compound, space group, system, functional, remark, result, measured
Zr4S5Se2Te, P3m1, at 4 GPa, HSE06+D3(BJ), -, calculated band gap 0.00 eV, -
α-indium(III) telluride, -, -, r2SCAN+rVV10, -, volume 35.8 Å³/atom, volume 35.18 Å³/atom (diffraction)
Cr7Ti6, "R-3m, No. 166", -, MACE-MPA-0 (machine-learned potential), -, energy of formation -0.01 eV/atom, -
C3H5N9, "P-1, No. 2", +2% biaxial strain parallel to (001), rVV10, doubtful, hole mass (harmonic mean over directions) 5.478 m_e, -
Au5Mn2Si, "Pbam, No. 55", -, HISS, -, net moment 1.19 μB/atom, -
MoPd2, "Cmcm, No. 63", -, HSE06, doubtful: it includes the strain energy of another functional's geometry, energy of formation -0.11 eV/atom, -
Nb3Ir, Pm-3n, "+2.4% biaxial strain in the (111) plane, other dimensions held", LDA, -, density of states within about 0.2 eV of the Fermi level 0.708 states/eV per atom, -
Sn8TeSe7, Cm, -, rev-vdW-DF2, -, calculated band gap 0.50 eV, -
TaSn3S8, P-3m1, -, rev-vdW-DF2, -, calculated band gap 0.00 eV, -
3R-TaSe2, R3m, at 6 GPa, r2SCAN+D3(BJ), -, volume 20.0 Å³/atom, TaSe2 (P63/mmc) at ambient pressure: volume 21.75 Å³/atom (diffraction)
NbPt, "Pmma, No. 51", [010]–[001] shear strain: +3.6%, r2SCAN, -, mean distance to the nearest neighbour 2.774 Å; shortest distance from Pt to its first shell of neighbours 2.774 Å; longest distance from Pt to its first shell of neighbours 2.965 Å, -
YAB (Al3B4O12Y), -, at p = 4 GPa, HSE06, -, calculated band gap 7.45 eV, Al3B4O12Y (R32) at ambient pressure: optical gap 7.29 eV (vacuum-ultraviolet transmission cutoff)
GaIn2N6Sc3, "Pm, No. 6", -, HSE06, -, calculated smallest direct gap 2.631 eV; hole mass (harmonic mean over directions) 0.471 m_e, -
InSbSn, "I4mm, No. 107", -, PBEsol, -, volume 26.2 Å³/atom, -
As3Ga4InP2, "Imm2, No. 44", -, PET-OMAD-S (machine-learned potential), -, energy of formation -0.30 eV/atom, -
Mn6PdPt, "Fm-3m, No. 225", -, PET-OMat-S (machine-learned potential), -, bulk modulus 60 GPa, -